Within GGA-PBEsol, ZnGeN2 [R3m] is found to have a lowest Γ-point phonon frequency excluding acoustic modes (imaginary reported as negative) of 119.0 cm-1. rock-salt CaS [Fm-3m] was studied in MACE-MPA-0+D3(BJ) (machine-learned potential), where its V/N equals 22.5 Å^3/atom. Measurements on it find a volume of 23.03 Å³/atom (diffraction).